compound	space group	case	functional	cell volume per atom [Å³ per atom]	experiment
MoReS4	Pmma, No. 51	P = 2 GPa	PBE+D3(BJ)	16	-
GaAlAsSb	P3m1	-	PBE+D3	27	-
ordered CdSe0.2Te0.8	I-4, No. 82	uniaxially strained by +3% along [110]	PBEsol	33	-
MnFe4Co3	Pm	-1% uniaxial strain along [001]	PBEsol	11	-
ZrCu	Cm, No. 8	-1.5% biaxial strain parallel to (010)	PBEsol	17	-
FeNi	R-3m, No. 166	-	PBE	11	FeNi (P4/mmm): volume 11.49 Å³/atom (diffraction)
Sm-type metallic lithium	-	uniaxially strained by +1% along [0001]	MEAM (force field)	21	unstrained Li (R-3m): volume 21.06 Å³/atom (20 K, diffraction)
Al2GaInO6	Cm, No. 8	uniaxially strained by -1% along [100]	PBE	11	-